First-principles data

rhombohedral PbZn3S3Te in #160
functional: MACE-MPA-0 (machine-learned potential)
E_f: -0.57 eV per atom

Be2Zn5Se2Te5 in R3m
functional: r²SCAN
E_f: -0.58 eV per atom

monoclinic HfSi3O8 in #12
functional: GGA-PBEsol
E_f: -2.90 eV per atom

Pb4SnS3Te2 in R3m
functional: optB88-vdW
remark: doubtful: it includes the strain energy of another functional's geometry
E_f: -0.60 eV per atom

monoclinic NaSbO2 in #15
functional: r²SCAN
remark: doubtful: it includes the strain energy of another functional's geometry
E_f: -1.62 eV per atom

orthorhombic YAl2BP4 in #44
functional: r²SCAN
E_f: -0.27 eV per atom

monoclinic TiTe3 in #11
functional: rev-vdW-DF2
E_f: -0.51 eV per atom

CaCuAl4Ge2 in R-3m
functional: PET-OMat-S (machine-learned potential)
E_f: -0.31 eV per atom

Rh3Cu7 in Cm
functional: vdW-DF-C09
remark: doubtful: it includes the strain energy of another functional's geometry
E_f: 0.06 eV per atom

monoclinic Ag2P2O7 in #12
functional: WC
remark: doubtful: it includes the strain energy of another functional's geometry
E_f: -1.31 eV per atom

orthorhombic Fe4Co2PdNi in #38
functional: r²SCAN
remark: doubtful: it relaxed to a cell whose proportions differ from the given one's by over 8%
E_f: -0.05 eV per atom

triclinic C20H8Cl2Mn2O8S2 in #2
functional: r²SCAN
remark: doubtful: it includes the strain energy of another functional's geometry
E_f: -0.39 eV per atom

Hf2Pt2Se5Te3 in Pm
functional: vdW-DF3-opt1
remark: doubtful: it includes the strain energy of another functional's geometry
E_f: -0.69 eV per atom

Ca3Y in P4/nmm
functional: optB88-vdW
remark: doubtful: it includes the strain energy of another functional's geometry
E_f: 0.04 eV per atom

tetragonal FeNi2Ga in #123
functional: r²SCAN
remark: doubtful
E_f: -0.21 eV per atom

orthorhombic Ba2SrCdTe4 in #74, 62% unlike-species pairs, Imma ordering
functional: PET-OMat-S (machine-learned potential)
E_f: -1.33 eV per atom

InFeGaF6 in C2
functional: r²SCAN
E_f: -2.46 eV per atom

SrNbSe3 in Pm-3m
functional: rSCAN
E_f: -1.25 eV per atom

trigonal VSn3S4Te4 in #156
functional: GGA-PBEsol
remark: doubtful: it includes the strain energy of another functional's geometry
E_f: -0.27 eV per atom

trigonal Hf3Zr2WN6 in #156
functional: r²SCAN
E_f: -1.52 eV per atom

AlB2-type NbB2 in P6/mmm
functional: rSCAN
remark: doubtful: it includes the strain energy of another functional's geometry
E_f: -0.78 eV per atom
expt.: formation enthalpy -255.9 kJ/mol (298 K, fluorine bomb calorimetry)

monoclinic ScSbS2 in #15
functional: r2SCAN+SOC
remark: doubtful: it includes the strain energy of another functional's geometry
E_f: -1.35 eV per atom

Sc6Sn2N in P-3m1
functional: BEEF-vdW
E_f: -0.80 eV per atom

rhombohedral SrB2PbS6 in #148
functional: LAK
remark: doubtful: it includes the strain energy of another functional's geometry
E_f: -0.79 eV per atom